Experimentally, SnO (P4/nmm) has a volume of 17.48 Å³/atom (diffraction).
Q: What does PBEsol give for tin monoxide in Fm-3m, No. 225?
A: The volume is 16.0 Å³/atom.

Measurements on Ga2O3 (corundum, R-3c) find a highest zone-centre phonon of 686.7 cm⁻¹ (film, Raman scattering).
Q: What does r²SCAN give for alpha-gallium oxide ((0001) biaxial strain, ε∥ = +2.4%, ε⊥ = 0) (remark: without LO-TO splitting)?
A: The top optical phonon is 649 cm-1.

Task: estimate the HSE06 result for ordered Sc0.8Al0.2N in Immm, No. 71 (under biaxial strain of +2.4% in the (010) plane).
Answer: computed smallest direct gap 1.756 eV

Task: estimate the r²SCAN result for ordered AlP0.5As0.5 in Pm, No. 6 (remark: doubtful: it includes the strain energy of another functional's geometry).
Answer: energy of formation -0.68 eV/atom

Task: estimate the SevenNet-0 (machine-learned potential) result for Ti2W2Co5Ni in P4/mmm, No. 123.
Answer: elastic constant C11 159.2 GPa, elastic constant C12 226.1 GPa, elastic constant C13 183.8 GPa, elastic constant C33 326.8 GPa and elastic constant C44 73.27 GPa

Q: What does r²SCAN give for Na2Y2V3O10 in I4/mmm, No. 139?
A: The net moment is 0.18 μB/atom.

Q: What does LDA give for VSnSe4 in P-3m1, No. 164?
A: The density of states within about 0.2 eV of the Fermi level is 0.465 states/eV per atom, the spin polarisation near the Fermi level is 68.65 % and the largest spin moment on one atom is 1.204 μB.

Q: What does PBE give for RuCoZr2Si8 in P2/m, No. 10 (at p = 2.5 GPa)?
A: The volume is 15.9 Å³/atom.

Task: estimate the PBEsol result for TiNb2MoC2 in Cm, No. 8.
Answer: shortest distance from Ti to its first shell of neighbours 2.134 Å and longest distance from Ti to its first shell of neighbours 2.147 Å

Q: What does PBE+D3(BJ) give for VPtTe4 in P2/m (+1.5% biaxial strain in the (100) plane)?
A: The volume is 24.9 Å³/atom.

Task: estimate the r²SCAN result for ScPb2BiO6 in Fm-3m (on the lattice of ScPb2TaO6).
Answer: mean electron mass 0.39 m_e

Task: estimate the SCAN result for La2YTaO7 in Cmmm, No. 65 (at p = 5 GPa).
Answer: volume 14.1 Å³/atom

Q: What does r²SCAN give for a two-dimensional structure of ordered PbS0.5Se0.5 (-2% in-plane uniaxial strain perpendicular to the shortest lattice vector) (remark: doubtful)?
A: The ionization energy is 4.47 eV.

Q: What does PET-MAD-S 1.6 (machine-learned potential) give for 4H-zinc sulfide ((0001) biaxial strain, ε∥ = +1.5%, ε⊥ = 0)?
A: The energy relative to the unstrained cell is 4.808 meV/atom and the mean in-plane stress, positive in tension is 2.540 GPa.

Q: What does PET-MAD-S 1.6 (machine-learned potential) give for RbGaF4 in I-4m2, No. 119 (at the lattice parameters of CsGaF4)?
A: The shear modulus (Hill average) is 2.73 GPa, the Young's modulus (Hill average) is 7.40 GPa, the elastic constant C11 is 17.13 GPa, the elastic constant C12 is 13.09 GPa, the elastic constant C13 is 2.83 GPa and the elastic constant C33 is 11.07 GPa.

Task: estimate the r²SCAN result for Ta2Nb2CN3 in Cm, No. 8 (uniaxial [100] strain of +3%, laterally clamped).
Answer: mean distance to the nearest neighbour 2.178 Å, shortest distance from N to its first shell of neighbours 2.210 Å and longest distance from N to its first shell of neighbours 2.374 Å

Q: What does PBE give for SrPSe3 in P2_1/c, No. 14 ((001) biaxial strain, ε∥ = +1.5%, ε⊥ = 0)?
A: The computed smallest direct gap is 2.117 eV.

Task: estimate the PBE result for ordered Ge0.75Si0.25 in P-3m1, No. 164 (uniaxial [0001] strain of +1.6%, laterally clamped).
Answer: mean distance to the nearest neighbour 2.467 Å, shortest distance from Ge to its first shell of neighbours 2.456 Å and longest distance from Ge to its first shell of neighbours 2.523 Å

Task: estimate the r²SCAN result for WCrN2 in P3m1, No. 156.
Answer: net moment 0.51 μB/atom

Task: estimate the PBEsol result for LuAgSe2 in P212121 (+2.4% uniaxial strain along [100]).
Answer: energy relative to the unstrained cell 1.919 meV/atom and uniaxial stress, positive in tension 1.150 GPa

Experiment gives InN (Fm-3m) a bulk modulus of 170 GPa.
Task: estimate the PBE result for B1 indium nitride.
Answer: bulk modulus 155 GPa

Q: What does PET-OMAD-S (machine-learned potential) give for Ga2B2N3Sb in Pmm2, No. 25 (remark: doubtful: it includes the strain energy of another functional's geometry)?
A: The energy of formation is 0.19 eV/atom.

Task: estimate the rev-vdW-DF2 result for ordered Sn0.5Ge0.5Se in Pmc2_1, No. 26 (under biaxial strain of +1% in the (001) plane).
Answer: volume 25.8 Å³/atom

Task: estimate the SCAN result for PdPtSn2 in Pmn2_1, No. 31.
Answer: density of states within about 0.2 eV of the Fermi level 0.230 states/eV per atom

Task: estimate the PBE result for Y3Sc2AlN6 in P3m1, No. 156 (under biaxial strain of -3% in the (0001) plane).
Answer: lattice constant a 3.202 Å, lattice constant c 16.27 Å, density 5.378 g/cm³, mean distance to the nearest neighbour 2.268 Å, shortest distance from Y to its first shell of neighbours 2.357 Å and longest distance from Y to its first shell of neighbours 2.366 Å

Task: estimate the PBE+D3(BJ) result for MgTeO in R3, No. 146.
Answer: hole mass (harmonic mean over directions) 0.585 m_e

Q: What does PBE+D3(BJ) give for ordered MoS0.25Se1.75 in P3m1, No. 156 (under biaxial strain of -1.6% in the (0001) plane)?
A: The hole mass (harmonic mean over directions) is 1.318 m_e, the energy relative to the unstrained cell is 7.540 meV/atom and the mean in-plane stress, positive in tension is -3.857 GPa.

In the lab, TiN (Fm-3m) shows a volume of 9.51 Å³/atom (diffraction).
Task: estimate the PBEsol result for titanium nitride.
Answer: volume 9.3 Å³/atom

Task: estimate the PET-OMAD-S (machine-learned potential) result for calcium stannate in Pm-3m, No. 221 (at the lattice parameters of CaTiO3).
Answer: lowest optical phonon at the zone centre (negative if imaginary) -93.85 cm⁻¹

Task: estimate the r²SCAN result for Ag2CuIn in P3m1, No. 156 (at p = 2 GPa).
Answer: computed band gap 0.00 eV

Task: estimate the HSE06 result for Mg2CrMoO8 in Amm2, No. 38 (uniaxial [100] strain of -2.25%, laterally clamped) (remark: doubtful: the run may have ended in a false, metastable or unconverged electronic or spin state).
Answer: computed band gap 3.87 eV

Task: estimate the PBE result for Lu2CrGa8 in P4/mmm, No. 123.
Answer: energy of formation -0.35 eV/atom